First-principles data

DFT-PBEsol run on Ge7SeTe6 (R3), neutral Ge vacancy (site 3 of 3), 28-atom cell finished: theoretical maximum gap around the Fermi energy = 0.497 eV, theoretical energy gap between occupied and unoccupied states = 0.000 eV
DFT-PBEsol run on β′-MoO3 (P21/c), V substituting for Mo (site 2 of 2), 1 in 8 finished: theoretical maximum gap around the Fermi energy = 1.123 eV, theoretical energy gap between occupied and unoccupied states = 0.000 eV; vs experimental value: undoped MoO3 (Pnma): band gap = 2.9 eV (crystalline)
DFT-PBEsol run on RbKTiCl6 (F-43m), neutral Rb interstitial, 36-atom cell finished: theoretical maximum gap around the Fermi energy = 2.237 eV, theoretical energy gap between occupied and unoccupied states = 0.000 eV
r2SCAN+D3(BJ)-ATM run on chalcopyrite zinc germanium phosphide, neutral Ge-on-P antisite defect, periodic cell with 40 atoms finished: theoretical maximum gap around the Fermi energy = 1.194 eV, theoretical energy gap between occupied and unoccupied states = 0.000 eV; vs experimental value: undoped ZnGeP2 (I-42d): band gap = 2.0 eV (single crystal, absorption edge and electroreflectance)
PBE0 run on In4Sb2AsP (P-42m, No. 111), neutral P-on-Sb antisite defect, periodic cell with 32 atoms finished: theoretical maximum gap around the Fermi energy = 0.977 eV, theoretical energy gap between occupied and unoccupied states = 0.977 eV
PBEsol0 run on ZrTiO4 (Pnc2), Hf substituting for Zr, 1 in 4 finished: theoretical maximum gap around the Fermi energy = 5.480 eV, theoretical energy gap between occupied and unoccupied states = 5.480 eV; vs experimental value: undoped ZrTiO4 (alloy, Pbcn): band gap = 3.65 eV (diffuse reflectance at room temperature)
DFT-r2SCAN run on 2H-silicon carbide (P6_3mc, No. 186) finished: theoretical maximum gap around the Fermi energy = 2.657 eV, theoretical energy gap between occupied and unoccupied states = 2.657 eV; vs experimental value: band gap = 3.2 eV (2H)
DFT-PBE run on SrPbGeO4 (P2_12_12_1, No. 19) finished: theoretical maximum gap around the Fermi energy = 3.575 eV, theoretical energy gap between occupied and unoccupied states = 3.575 eV
DFT-PBEsol run on CsNaH2O2 (Pm, No. 6), neutral missing O atom (6-fold site), periodic cell with 48 atoms finished: theoretical maximum gap around the Fermi energy = 2.006 eV, theoretical energy gap between occupied and unoccupied states = 2.006 eV
DFT (LDA) run on C2Si (P3m1) finished: theoretical maximum gap around the Fermi energy = 1.227 eV, theoretical energy gap between occupied and unoccupied states = 1.227 eV
DFT-r2SCAN run on B3 calcium sulfide finished: theoretical maximum gap around the Fermi energy = 4.031 eV, theoretical energy gap between occupied and unoccupied states = 4.031 eV; vs experimental value: CaS (Fm-3m): band gap = 4.4 eV (indirect)
DFT-r2SCAN run on monoclinic hafnium oxide, N substitutional on O (4-fold site), with 12.5% nitrogen finished: theoretical maximum gap around the Fermi energy = 2.635 eV, theoretical energy gap between occupied and unoccupied states = 0.923 eV; vs experimental value: undoped HfO2 (monoclinic, P21/c): band gap = 5.8 eV
DFT-PBEsol run on InGaP2 (Cm, No. 8) finished: theoretical maximum gap around the Fermi energy = 1.012 eV, theoretical energy gap between occupied and unoccupied states = 1.012 eV; vs experimental value: InGaP2 (phase not stated): band gap = 1.86 eV (lattice-matched to GaAs; varies with ordering)
DFT-HSE06 run on alpha-quartz germanium dioxide, Bi substitutional on Ge, with 16.7% bismuth finished: theoretical maximum gap around the Fermi energy = 2.537 eV, theoretical energy gap between occupied and unoccupied states = 1.555 eV, M_tot per cell = 1 μB, maximum site-projected spin moment = 0.295 μB; vs experimental value: undoped GeO2 (hexagonal, quartz type, P3121): band gap = 6.6 eV
DFT-PBEsol run on InGa5N6 (R3), neutral Ga vacancy (site 2 of 3), 24-atom cell finished: theoretical maximum gap around the Fermi energy = 0.635 eV, theoretical energy gap between occupied and unoccupied states = 0.209 eV
PBE+D3(BJ) run on Al4PAs3 (Amm2), Te substituting for P, 1 in 8 finished: theoretical maximum gap around the Fermi energy = 1.358 eV, theoretical energy gap between occupied and unoccupied states = 0.000 eV
PBE+D3(BJ) run on Pb2SnBr2I4 (P3m1, No. 156) finished: theoretical maximum gap around the Fermi energy = 2.054 eV, theoretical energy gap between occupied and unoccupied states = 2.054 eV
DFT-PBE run on KNaMg2As2 (P4mm), neutral Mg vacancy, 24-atom cell finished: theoretical maximum gap around the Fermi energy = 0.905 eV, theoretical energy gap between occupied and unoccupied states = 0.000 eV
PBE+D3 run on dicesium trisulfide (Cc, No. 9) finished: theoretical maximum gap around the Fermi energy = 1.419 eV, theoretical energy gap between occupied and unoccupied states = 1.419 eV
DFT-r2SCAN run on GaAl2AsSb2 (P3m1, No. 156) finished: theoretical maximum gap around the Fermi energy = 0.453 eV, theoretical energy gap between occupied and unoccupied states = 0.453 eV
HSE06+D3(BJ) run on Hg2ZnTeS2 (Cm), neutral Zn interstitial, 30-atom cell finished: theoretical maximum gap around the Fermi energy = 0.832 eV, theoretical energy gap between occupied and unoccupied states = 0.832 eV
HSE03 run on manganese(II) chloride (C2/m, No. 12), Se substitutional on Cl, substitution level 1/24 finished: theoretical maximum gap around the Fermi energy = 2.789 eV, theoretical energy gap between occupied and unoccupied states = 0.639 eV, M_tot per cell = 1 μB, maximum site-projected spin moment = 4.495 μB
B3LYP run on HfTi2GeO8 (P2/m, No. 10), neutral Ge-on-Ti antisite defect, periodic cell with 24 atoms finished: theoretical maximum gap around the Fermi energy = 3.628 eV, theoretical energy gap between occupied and unoccupied states = 3.628 eV
HSE06@PBE run on HfZrSiGeO8 (I-4m2, No. 119), neutral missing O atom (next to 1 Si), periodic cell with 36 atoms finished: theoretical maximum gap around the Fermi energy = 3.703 eV, theoretical energy gap between occupied and unoccupied states = 3.703 eV
DFT (LDA) run on Ga3AlP2As2 (P1), Cd substituting for Al, 1 in 4 finished: theoretical maximum gap around the Fermi energy = 0.844 eV, theoretical energy gap between occupied and unoccupied states = 0.000 eV
HSE06@PBE run on InGa2N3 (P3m1, No. 156), Al substitutional on Ga (site 2 of 4), substitution level 1/12 finished: theoretical maximum gap around the Fermi energy = 1.462 eV, theoretical energy gap between occupied and unoccupied states = 1.462 eV
DFT-HSE06 run on SnSi5C6 (P3m1, No. 156) finished: theoretical maximum gap around the Fermi energy = 1.754 eV, theoretical energy gap between occupied and unoccupied states = 1.754 eV
HSE06@PBE run on GeSi2N4 (I-42d, No. 122), O substitutional on N, substitution level 1/16 finished: theoretical maximum gap around the Fermi energy = 1.666 eV, theoretical energy gap between occupied and unoccupied states = 1.078 eV, M_tot per cell = 0.982 μB, maximum site-projected spin moment = 0.218 μB
DFT-r2SCAN run on kyawthuite (BiSbO4) (C2/c), neutral Bi-on-Sb antisite, 36-atom cell finished: theoretical maximum gap around the Fermi energy = 2.537 eV, theoretical energy gap between occupied and unoccupied states = 2.537 eV
DFT (LDA) run on Mg4MnO5 (R-3m, No. 166) (remark: doubtful) finished: theoretical maximum gap around the Fermi energy = 0.628 eV
DFT-PBEsol run on M'-YTaO4 (P2/c), As substituting for O (3-fold site), 1 in 16 finished: theoretical maximum gap around the Fermi energy = 1.189 eV, theoretical energy gap between occupied and unoccupied states = 0.169 eV; vs experimental value: YTaO4 (P2/c): optical gap = 5.1 eV (at an unstated temperature, from absorption and luminescence, on a powder)
PBE+D3(BJ) run on Ga4Te2SeS (P3m1), Si substituting for Ga (site 4 of 4), 1 in 16 (remark: doubtful) finished: theoretical maximum gap around the Fermi energy = 0.373 eV